First-principles data

formula; symmetry; case; method; remark; result; experimental value
AgTaCu2; P-6m2; -; PBEsol; without LO-TO splitting; highest phonon wavenumber at q = 0 (without LO–TO splitting) 219 cm-1; -
LaAgCuGa3; P-6m2; -; PET-MAD-S 1.6 (machine-learned potential); -; "G_Hill 35.39 GPa; polycrystalline Young's modulus (Hill) 90.73 GPa; elastic stiffness coefficient c11 105.3 GPa; elastic stiffness coefficient c12 40.65 GPa; elastic stiffness coefficient c13 47.36 GPa; elastic stiffness coefficient c33 154.2 GPa"; -
MgHgS2; Pmc21; -; PBEsol; -; "hole conductivity effective mass (directional harmonic mean) 0.465 m0; G_Hill 16.34 GPa; polycrystalline Young's modulus (Hill) 44.82 GPa; isotropic Poisson ratio (VRH) 0.372; polycrystalline P-wave velocity 3.989 km s⁻¹"; -
CdHgZn2S4; I-42m; on the lattice of MgHgZn2S4; EV93; -; "average high-frequency dielectric constant 5.904; isotropically averaged refractive index n(λ → ∞) 2.430"; -
In3Al2As5; Imm2; -; r²SCAN; -; "lowest zone-center optical phonon frequency (negative if imaginary) 50.84 cm-1; κl,avg (300 K) 16.68 W/m·K; direction-averaged lattice contribution to the thermal conductivity at 300 K with every element isotopically pure 16.71 W/m·K"; -
Ba2TaSnO6; P4/mmm; -0.75% uniaxial strain along [110]; MACE-MPA-0 (machine-learned potential); without LO-TO splitting; highest phonon wavenumber at q = 0 (without LO–TO splitting) 547 cm-1; -
Ta5Cr; P4/mmm; -; MS-PBEl; -; volume 16.7 A^3/atom; -
Cs2Rb3AgO2Te; Pmm2; -; GAM; -; "aggregate shear-wave velocity VS 1.218 km s⁻¹; θD from the mean sound velocity 120.2 K"; -
CuGe2Bi3; Imm2; -; PBEsol+D3(BJ); -; density of states within about 0.2 eV of the Fermi energy 0.224 states/eV per atom; -
Sr2CoAuP2; P-6m2; -; HSE06; doubtful; maximum atom-resolved spin moment 2.033 μ_B; -
Ca2Cd3Se4Te; Cm; +1.5% uniaxial strain along [100]; HSE06; without LO-TO splitting; highest phonon wavenumber at q = 0 (without LO–TO splitting) 201 cm-1; -
beryllia; Pm-3n; at 10 GPa; PBE0; -; calculated energy band gap 8.02 eV; BeO (wurtzite, P63mc) at ambient pressure: band gap 10.6 eV
Cd8S6SeTe; R3m; -1% uniaxial strain along [0001]; r²SCAN; without LO-TO splitting; highest phonon wavenumber at q = 0 (without LO–TO splitting) 293 cm-1; -
Li2AuGe; F-43m; -; r²SCAN; -; "lattice parameter a 6.178 angstrom; density ρ 7.984 g/cc; mean distance to the closest neighbouring atom 2.675 angstrom"; a = 6.17 Å (diffraction)
Cu2PbTe3; Imm2; on the lattice of Cu2SnTe3; r²SCAN; -; "mean distance to the closest neighbouring atom 2.596 angstrom; average Pb-site bond length (4 nearest neighbors) 2.930 angstrom"; -
YCu5; F-43m; -; SOGGA; -; heat of formation -0.16 eV atom⁻¹; -
Hf4InPC2; P-6m2; -; PBEsol; without LO-TO splitting; highest phonon wavenumber at q = 0 (without LO–TO splitting) 574 cm-1; -
Nb2GaC; R3m; -; PBEsol; -; "basal-plane resistivity scaling figure of merit (ρ0λ) 9.867 10⁻¹⁶ Ω m²; c-axis resistivity–mean free path product 39.20 10⁻¹⁶ Ω m²"; -
NbTaAl6; P4/mmm; -; r²SCAN; -; "density ρ 5.761 g/cc; mean distance to the closest neighbouring atom 2.711 angstrom; lattice parameter a 3.835 angstrom; c 8.541 angstrom; average Nb-site bond length (12 nearest neighbors) 2.821 angstrom"; -
TlCdRhCl6; P312; +1% biaxial strain in the (10-10) plane, other dimensions held; PBEsol; -; lowest zone-center optical phonon frequency (negative if imaginary) 28.34 cm-1; -
β-cristobalite aluminium phosphate; F-43m; -; HSE06; -; "density ρ 1.940 g/cc; mean distance to the closest neighbouring atom 1.548 angstrom; lattice parameter a 7.474 angstrom; average P-site bond length (4 nearest neighbors) 1.512 angstrom"; "a = 7.21 Å (high-cristobalite, high-temperature form); AlPO4 (phase not stated): density 2.59 g/cm³ (288 to 298 K)"
hexagonal tungsten disilicide; -; +1.6% uniaxial strain along [11-20]; N12; -; lowest zone-center optical phonon frequency (negative if imaginary) 135.6 cm-1; -
Cd3Hg2Te5; R3m; -; r²SCAN; -; calculated energy band gap 0.25 eV; -
HgZn3Se2Te2; P3m1; -1.5% uniaxial strain along [11-20]; Stillinger-Weber (force field); without LO-TO splitting; highest phonon wavenumber at q = 0 (without LO–TO splitting) 319 cm-1; -
HfSeTe; P3m1; +2.4% uniaxial strain along [11-20]; rVV10; -; "density of states within about 0.2 eV of the Fermi energy 0.228 states/eV per atom; elastic strain energy 3.460 meV/atom; axial stress under uniaxial loading (tensile positive) 1.702 GPa"; -
In2AlN3; I-4m2; +0.75% biaxial strain in the (001) plane; r²SCAN; -; lattice strain Δd/d0 of the (001) planes -0.952 %; -
Rh3Sn; I4/mmm; -3% biaxial strain in the (100) plane; r²SCAN; -; volume 14.7 A^3/atom; -
Ga2Si2O7; C2/m; -; PET-OMAD-S (machine-learned potential); -; bulk elastic modulus 180 GPa; -
CdMg3S2Te2; Pm; -; HSE06; -; "density ρ 3.682 g/cc; mean distance to the closest neighbouring atom 2.546 angstrom; lattice parameter a 7.462 angstrom; lattice parameter b 4.312 angstrom; c 7.499 angstrom; interaxial angle β in the conventional cell 109.4 °"; -
MgZn4S4Se; R3m; +3% biaxial strain in the (0001) plane, other dimensions held; LC-ωPBE; -; calculated direct gap Eg,dir 7.394 eV; -
Eu2Pd3; Immm; -; PBEsol; -; heat of formation -0.69 eV atom⁻¹; -
LiYPtSi; F-43m; -; PBEsol; -; "hole conductivity effective mass (directional harmonic mean) 0.294 m0; G_Hill 38.97 GPa; polycrystalline Young's modulus (Hill) 105.2 GPa; elastic stiffness coefficient c11 167.5 GPa; elastic stiffness coefficient c12 91.47 GPa"; -